1. hcp hafnium (space group P6_3/mmc): PET-OMat-S (machine-learned potential) volume 22.4 Å³ per atom; vs experiment: volume = 22.38 Å³/atom (diffraction)
2. monoclinic ordered Ga0.4Al0.6P (space group C2): PBEsol volume 20.3 Å³ per atom
3. rhombohedral ordered In0.5Al0.5As0.5Sb0.5 (space group R3m): LDA volume 27.9 Å³ per atom
4. rhombohedral PbHgS2 (space group R3m), at 4.5 gigapascals: PET-MAD-S 1.6+D3(BJ) (machine-learned potential) volume 22.1 Å³ per atom
5. tetragonal BaGa2ZrO6 (space group P4/mmm): r2SCAN volume 11.3 Å³ per atom
6. t-tellurium: LDA volume 31.8 Å³ per atom; vs experiment: volume = 33.99 Å³/atom (diffraction)
7. hexagonal silicon carbide (SiC) (space group P6_3/mmc), ε_[11-20] = -2%, uniaxial: CHGNet 0.3.0 (machine-learned potential) volume 8.3 Å³ per atom; vs experiment: unstrained SiC (R3m): volume = 10.35 Å³/atom (diffraction)
8. rhombohedral ordered In0.75Ga0.25As (space group R3m), ε_[0001] = +3.6%, uniaxial: PET-OMAD-S (machine-learned potential) volume 27.4 Å³ per atom
9. GeSi2C3 (space group P63mc): SevenNet-0 (machine-learned potential) volume 11.1 Å³ per atom
10. MnNiP (space group P-62m), -1.6% biaxial strain in the (11-20) plane: PBEsol volume 10.8 Å³ per atom
11. moncheite (platinum ditelluride): PBE+D3(BJ) volume 24.1 Å³ per atom; vs experiment: volume = 24.43 Å³/atom (diffraction)
12. orthorhombic Er2Mn2Ga3 (space group Pnma): PBE volume 18.8 Å³ per atom
13. tetragonal HfNbCr2Mo4 (space group P4/mmm), ε_[001] = -1%, uniaxial: r2SCAN volume 15.2 Å³ per atom
14. hexagonal Ta5Si3 (space group P63/mcm), -1% biaxial strain in the (0001) plane: PBE volume 15.9 Å³ per atom; vs experiment: unstrained Ta5Si3 (I4/mcm): volume = 15.44 Å³/atom (diffraction)
15. cubic LiCuS (space group F-43m): PBE volume 14.4 Å³ per atom
16. diamond (carbon), ε_[001] = -2%, uniaxial: non-SCC DFTB (tight binding) volume 5.6 Å³ per atom; vs experiment: unstrained C (Fd-3m): volume = 5.67 Å³/atom (diffraction)
17. tetragonal Hf4NiAs (space group P4/mcc): PBE volume 18.7 Å³ per atom
18. PbSe (space group F-43m): PBE+U volume 40.9 Å³ per atom; vs experiment: PbSe (Fm-3m): volume = 28.45 Å³/atom (120 K, diffraction)
19. rhombohedral SrHfCO (space group R3m), (0001) plane strained biaxially by -1.6%: PBEsol volume 14.4 Å³ per atom
20. cubic zinc sulphide, (001) plane strained biaxially by -1%: PBEsol volume 19.1 Å³ per atom; vs experiment: unstrained ZnS (F-43m): volume = 19.84 Å³/atom (diffraction)
21. trigonal titania (TiO2) (space group P3_221), ε_[1-100] = +0.8%, uniaxial: r2SCAN volume 19.8 Å³ per atom; vs experiment: unstrained TiO2 (P42/mnm): volume = 10.41 Å³/atom (diffraction)
22. 1T-titanium ditelluride, (0001) plane strained biaxially by -0.8%: r2SCAN+rVV10 volume 27.2 Å³ per atom; vs experiment: unstrained TiTe2 (P-3m1): volume = 26.76 Å³/atom (diffraction)
23. cubic LiRhAl2 (space group Fm-3m), (001) plane strained biaxially by -1%: PBEsol volume 13.3 Å³ per atom; vs experiment: unstrained LiRhAl2 (Fm-3m): volume = 13.35 Å³/atom (diffraction)
24. tetragonal HfNbO4 (space group P-4m2), ε_[100] = +1.5%, uniaxial: PET-OMat-S (machine-learned potential) volume 11.2 Å³ per atom